DFT results

We ran GGA-PBE on InAl₂P₂As [P3m1] ([11̄00]–[112̄0] shear strain: +3.38%) and found that its electron effective mass is 0.37 m_0.
When HgPbSe₂ [P3m1] is calculated with WC, the electron effective mass is 0.12 m_0.
We ran r²SCAN+D3(BJ) on Ta2WMoS8 [Cm] (+1.6% biaxial strain in the (001) plane) and found that its N(E) within ~0.4 eV of E_F is 0.369 states/eV per atom, its strain energy per atom is 3.799 meV per atom and its average in-plane stress (tensile positive) is 1.970 GPa.
When double perovskite Ba2FeMoO6 [Fm-3m] (at 4 GPa) is calculated with DFT-LDA, the N(E) within ~0.2 eV of E_F is 0.207 states/eV per atom, the spin polarisation near the Fermi level is -99.69 % and the max. atomic spin moment m_s is 3.635 μ_B. Measurements on Ba2FeMoO6 (Fm-3m) find an ordered moment of 4.1 μB (for Fe, give or take 0.1, at 10 K, by neutron diffraction, on a powder).
We ran MACE-MPA-0 (machine-learned potential) on InGa₅As₅Sb [P3m1] and found that its ΔH_f is -0.3 eV atom⁻¹.
We ran r2SCAN meta-GGA on Ti₄Pt₃NiGe₄ [R3m] (under biaxial strain of -1.5% in the (0001) plane) and found that its volume per atom is 17 A^3/atom.
We ran rSCAN on rock-salt LaO [Fm-3m] and found that its volume per atom is 17 A^3/atom.
We ran GGA-PBE on FeCoNi [I4mm] and found that its volume per atom is 11 A^3/atom.
We ran GGA-PBEsol on In₃Ga₂As₂Sb₃ [Cm] (-0.75% [100] uniaxial strain) and found that its strain energy per atom is 0.446 meV per atom and its axial stress under uniaxial loading (tensile positive) is -0.608 GPa.
When In2PAs [P-4m2] (+0.75% uniaxial strain along [001]) is calculated with GGA-PBEsol, the length of lattice vector a is 4.223 Å, the cell parameter along the c axis is 6.018 Å, the density is 5.191 g/cm3, the average nearest-neighbor distance is 2.579 Å, the shortest In nearest-neighbour distance is 2.564 Å and the maximum first-shell In–neighbour separation r_max is 2.622 Å.
When MgZnSe2 [P3m1] is calculated with HSE06@PBE, the calculated E_g is 2.6 eV.
When Li2NbOsO6 [R3] (-0.8% biaxial strain in the (0001) plane) is calculated with GGA-PBE, the N(E) within ~0.2 eV of E_F is 0.372 states/eV per atom, the spin polarisation near the Fermi level is 43.12 %, the max. atomic spin moment m_s is 1.536 μ_B, the strain energy per atom is 1.157 meV per atom and the average in-plane stress (tensile positive) is -1.733 GPa.
When Cs2HfTiBr6 [P-3m1] is calculated with r2SCAN meta-GGA, the N(E) within ~0.2 eV of E_F is 0.076 states/eV per atom, the spin polarisation near the Fermi level is -42.58 % and the max. atomic spin moment m_s is 1.498 μ_B.
When orthorhombic WSnO₄ (under biaxial strain of +1.2% in the (010) plane) is calculated with r2SCAN meta-GGA, the maximum first-shell Sn–neighbour separation r_max is 2.381 Å and the out-of-plane strain normal to (010) is -0.681 %.
When In₂GaAlO₆ [P6̄m2] is calculated with GGA-PBE (remark: without LO-TO splitting), the highest optical phonon frequency at Γ is 701 1/cm.
We ran vdW-DF-cx on ZnTlGaO₄ [R3m] and found that its electron effective mass is 0.11 m_0.
When wurtzite AlSb (under biaxial strain of -2.25% in the (101̄0) plane) is calculated with WC, the volume per atom is 28 A^3/atom. When unstrained AlSb (F-43m) is measured, the volume is 28.86 Å³/atom (diffraction).
We ran mBJ on In₃ScO₆ [R3] and found that its calculated E_g^dir is 3.873 eV.
We ran GGA-PBE on a nanosheet of ZrTiSnS₆ (lattice fixed to that of ZrTiSnSe₆) and found that its electron affinity (EA) is 5.6 eV.
When W2MoO9 [P4/mmm] is calculated with DFT-LDA, the length of lattice vector a is 3.784 Å, the cell parameter along the c axis is 11.35 Å, the density is 6.207 g/cm3 and the average nearest-neighbor distance is 1.891 Å.
We ran GGA-PBEsol on LiSbZr₂O₆ [C2/m] and found that its ΔH_f is -2.6 eV atom⁻¹.
We ran PET-MAD-S 1.6 (machine-learned potential) on hexagonal LaCl₃ (under biaxial strain of -1.6% in the (0001) plane) and found that its volume per atom is 26 A^3/atom.
We ran DFT-LDA on C40 VSi₂ and found that its N(E) within ~0.2 eV of E_F is 0.581 states/eV per atom.
When BiSbSe3 [Cc] is calculated with mBJ, the hole effective mass (harmonic mean over directions) is 0.552 m_0.